crystal  space group  method  result  expt.
C12H10Br2FeN2O6  P21/c  r²SCAN+rVV10  cell volume per atom 10.6 Å³ per atom  -
Sr4Se3S  P2/c  r²SCAN+rVV10  first-neighbor distance r(Sr–S) 3.04 Å; first-neighbor distance r(Sr–Se) 3.08 Å  -
GaNb2Sb3  P-4m2  DFT (r2SCAN)  Drude plasma frequency 1.84 eV; Fermi-surface rms average of vF 3.26 ×10⁵ m/s; ρ0 × λ 53.0 ×10⁻¹⁶ Ω m²; plasma frequency along the direction where it is lowest 1.73 eV; ωp,max 1.89 eV; resistivity–mean free path product along the best axis 47.6 ×10⁻¹⁶ Ω m²  -
GdRh3Si2  P6/mmm  DFT (r2SCAN)  ρλ figure of merit along the worst transport axis 41.5 ×10⁻¹⁶ Ω m²; current spin polarisation P 3 %  -
ZnMg5Cl12  C2/m  r²SCAN+rVV10  n(Zn 3d) per atom summed over filled states 10; centre of gravity of the occupied Zn 3d states with respect to the top of the valence band -4.72 eV; n(Cl 3p) per atom summed over filled states 5.7; centre of gravity of the occupied Cl 3p states with respect to the top of the valence band -1.52 eV  -
PaHBr2  R3m  r²SCAN+rVV10  current spin polarisation P 100 %  -
Cd2FeP2O8  P-1  r²SCAN+U shifted to the HSE06 gap  zero-frequency electronic refractive index 1.73; clamped-ion dielectric permittivity ε(∞) 3.01; refractive index at 589 nm 1.76; zero-frequency electronic birefringence Δn(0) 0.032; birefringence at 589 nm 0.033; Abbe value 45  -
Pu3SeBr7  P3m1  r²SCAN+rVV10 shifted to the HSE06 gap  photon energy at which the direct absorption coefficient reaches 1 μm⁻¹ 2.99 eV; computed absorption onset energy minus bandgap 0.06 eV; photon energy at which the direct absorption coefficient reaches 10 μm⁻¹ 3.42 eV; α at 589 nm (direct transitions only) 0.00 per μm; ideal PCE at 0.5 μm absorber thickness (direct transitions only) 4.4 %  -
CuZn2WO6  P1  hybrid DFT (HSE06)  computed minimum vertical gap between the valence and conduction bands 3.57 eV; bandgap calculated with spin–orbit coupling (SOC) 3.44 eV  -
RhCoBaO6  P1  r²SCAN+U  splitting between the top valence band and the next same-spin band 0.05 eV  -
Ti3CTe  Cmcm  DFT (r2SCAN)  density of states at the Fermi level 0.57 per eV per atom  -
SnGa2Te4  Cccm  r²SCAN+rVV10  electron effective mass for density of states calculations 0.41 m_e; electron effective density of states (Nc) at 300 K 6.5e+18 per cm³; energy offset of the second conduction band from the first 0.37 eV; effective hole mass 0.58 m_e; mh* (DOS) 1.2 m_e; effective density of states at the valence band edge at 300 K 3.1e+19 per cm³  -
Ba2CaB6O12  R-3c  hybrid DFT (HSE06)  computed minimum vertical gap between the valence and conduction bands 6.91 eV; bandgap calculated with spin–orbit coupling (SOC) 6.77 eV  Ba2CaB6O12 (R-3): optical gap = 6.97 eV (single crystal, UV transmission cutoff)
AlSb2Se2Cl4  P-1  r²SCAN + SOC  valence-band spin-splitting energy 0.00 meV; valence-band spin-splitting constant 0.00 eV Å; magnitude of the conduction-band spin splitting 0.00 meV; coefficient α of the linear-in-k spin splitting in the conduction band 0.00 eV Å  -
Ni3TaMg2Sb3  Cc  DFT (r2SCAN)  electron effective mass for density of states calculations 2.1 m_e; electron effective density of states (Nc) at 300 K 7.4e+19 per cm³; energy offset of the second conduction band from the first 0.03 eV; effective hole mass 0.73 m_e; mh* (DOS) 0.99 m_e; effective density of states at the valence band edge at 300 K 2.5e+19 per cm³  -
Au2Pd9V  P4/mmm  DFT (r2SCAN)  enthalpy of formation -0.15 eV atom⁻¹  -
NiEuH3  Pm-3m  DFT (r2SCAN)  first-neighbor distance r(Ni–H) 1.80 Å; first-neighbor distance r(Eu–H) 2.55 Å  -
Y2MgRh5B2  P4/mbm  DFT (r2SCAN)  optical absorption per unit volume of a small spherical particle in water between 400 and 700 nm 17 μm²/μm³; optical absorption per unit volume of a small spherical particle in water between 700 and 1350 nm 6.5 μm²/μm³  -
PtPdBa3  C2/m  DFT (r2SCAN)  mean interband ε″ (800–2500 nm) 19  -
Bi2CaTe4  R-3m  r²SCAN+rVV10  n(Bi 6s) per atom summed over filled states 2.0; centre of gravity of the occupied Bi 6s states with respect to the top of the valence band -10.80 eV; n(Bi 6p) per atom summed over filled states 2.5; n(Te 5s) per atom summed over filled states 1.9; centre of gravity of the occupied Te 5s states with respect to the top of the valence band -10.62 eV; n(Te 5p) per atom summed over filled states 4.6  -
MnWNb2  Fm-3m  DFT (r2SCAN)  optical absorption per unit volume of a small spherical particle in water between 400 and 700 nm 12 μm²/μm³; optical absorption per unit volume of a small spherical particle in water between 700 and 1350 nm 2.9 μm²/μm³  -
Hf2ZrIrAu2Ga3  Amm2  DFT (r2SCAN)  cell volume per atom 17.8 Å³ per atom  -
ScTlLiCl5  C2/c  r²SCAN+rVV10  first-neighbor distance r(Li–Cl) 2.33 Å; first-neighbor distance r(Sc–Cl) 2.48 Å; first-neighbor distance r(Tl–Cl) 3.12 Å  -
C14H12CdN8S2  P-1  r²SCAN+rVV10 shifted to the HSE06 gap  principal refractive index at 589 nm (axis inclined 56° to c) 1.70; refractive index for 589 nm light polarised at an angle of 31° to the b-axis 1.80; refractive index n at 23° from [100] (λ = 589 nm) 2.30  -